Simulation summary

| Formula | Space group | Case | Method | Remark | Result | observed |
|---|---|---|---|---|---|---|
| rhombohedral PdSnF$_6$ | No. 166 | - | DFT-PBEsol | - | lowest optical-branch frequency at the BZ center (negative for an imaginary mode) -78.69 cm^-1 | - |
| CsKPdSi2 | P3m1 | on the lattice of CsRbPdSi2 | DFT-r2SCAN | doubtful | harmonic mean of the directional hole effective masses 0.517 mₑ | - |
| orthorhombic Cu$_2$BiBSe$_4$ | No. 40 | - | PET-OMat-S (machine-learned potential) | - | B$_0$ 52 GPa | - |
| Mg2Hg2S3Te | R3m | - | MACE-MPA-0+D3(BJ) (machine-learned potential) | - | elastic constant C$_{44}$ 9.47 GPa; ν$_{VRH}$ 0.377; v$_L$ (polycrystal) 3.514 km s⁻¹; speed of sound (shear waves, polycrystal) 1.564 km s⁻¹; elastic Debye temperature θ$_D$ 175.4 K | - |
| triclinic PbHgZn$_2$Te$_2$Se$_2$ | No. 1 | - | DFT-HSE06 | - | average volume per atom 30.5 A^3/atom | - |
| InGa3PAs3 | P3m1 | - | PET-OMat-S (machine-learned potential) | - | formation energy from the elements -0.28 eV/atom | - |
| trigonal VPt$_4$S$_6$Se$_4$ | No. 156 | - | OFR2 | - | density of states within about 0.4 eV of the Fermi energy 0.271 states/eV per atom; spin polarisation in the vicinity of the Fermi level 55.90 %; largest local magnetic moment (spin contribution) 1.409 μ_B | - |
| trigonal Ga$_2$AlN$_3$ | No. 156 | (0001) in-plane biaxial strain of -2% | PBE0 | - | calculated band gap 4.61 eV | Ga2AlN3 (alloy, P63mc): band gap 4.09 eV (film, photoluminescence peak) |
| trigonal ReMo$_2$Se$_4$Te$_2$ | No. 156 | - | DFT (LDA) | - | density of states within about 0.2 eV of the Fermi energy 0.408 states/eV per atom | - |
| cubic HfFeCd$_4$ | No. 216 | - | SevenNet-l3i5 (machine-learned potential) | not the ground state | average volume per atom 20.1 A^3/atom | - |
| orthorhombic ordered Cd$_{0.25}$Hg$_{0.75}$Se$_{0.75}$Te$_{0.25}$ | No. 38 | - | r2SCAN-L | - | average volume per atom 31.6 A^3/atom | - |
| rosiaite-type NiSb$_2$O$_6$ | - | - | DFT-r2SCAN | - | B$_0$ 151 GPa | - |
| β-SnSe | No. 63 | - | HSE06@PBE | - | calculated minimum direct energy gap 0.697 eV | SnSe (Pnma): smallest direct gap 1.3 eV (bulk) |
| pyrite-type GeN$_2$ | - | uniaxial strain ∥ [111]: -1% | DFT-PBEsol | doubtful | harmonic mean of the directional hole effective masses 0.486 mₑ | - |
| Ta2TiNb12 | I4/m | -1.5% uniaxial strain along [001] | DFT-r2SCAN | - | average lateral strain 0.559 % | - |
| Hf5N4 | I4/m | -3.6% biaxial strain in the (110) plane | DFT-PBEsol | - | average volume per atom 12.0 A^3/atom | - |